Formula, Space group, System, Method, Remark, Calculated bandgap [eV], experiment
B₂NP, No. 160, ε_biax = +1.6% in the (112̄0) plane, LDA, -, 0.00, -
SnSSe, No. 186, ε_biax = +1.6% in the (0001) plane, B3PW91, -, 1.49, "SnSSe (alloy, P-3m1): band gap 1.59 eV (nanostructure, diffuse reflectance)"
RbBiO₂, No. 166, -, mBJ, -, 1.79, -
GaS, No. 187, ε_biax = +3% in the (0001) plane, GW (G0W0@PBE), -, 1.89, "unstrained GaS (phase not stated): band gap 2.53 eV (single crystal, 298 K, indirect)"
Ag₂InTaO₅, No. 99, -, r2SCAN, doubtful: the gap is so narrow that the bands may be crossed or inverted, 0.14, -
ordered Sn₀.₅Ge₀.₂₅Si₀.₂₅, No. 115, ε_biax = -1% in the (001) plane, r2SCAN+rVV10, -, 0.26, -
ordered Sn₀.₅Si₀.₅O₂, No. 109, uniaxial strain ε = +1% along [001], PBE+D3(BJ), -, 1.81, -
Ti₄AlN₃, No. 194, ε_biax = +3% in the (0001) plane, optB86b-vdW, -, 0.00, "unstrained Ti4AlN3 (P63/mmc): band gap 0 eV (a metal, no gap)"
NaOH, No. 57, ε_biax = +1.5% in the (010) plane, HSE06@PBE, -, 5.11, -
AgNaHI, No. 99, same cell size and shape as KNaHI, HSE06@PBE, -, 1.65, -
monoclinic Li2ZrO3, C2/c, -, mBJ, -, 4.95, "smallest direct gap 5.5 eV (powder, UV-vis diffuse reflectance)"
ZrSiC2, P63mc, -, HSE06@PBE, -, 1.61, -
K₂TeOF₄, No. 63, pressurized to 3 GPa, HSE06@PBE, -, 6.44, -
ordered Sn₀.₅Ge₀.₅Se₀.₅Te₀.₅, No. 160, -, HSE06, -, 0.78, -
ordered Ba₀.₅Sr₀.₅ZrO₃, No. 123, pressurized to 6 GPa, HSE06@PBE, -, 5.23, -
YTaO4, P-4m2, at 4 GPa, GW (G0W0@PBE), -, 3.76, "YTaO4 (P2/c): optical gap 5.1 eV (at an unstated temperature, from absorption and luminescence, on a powder)"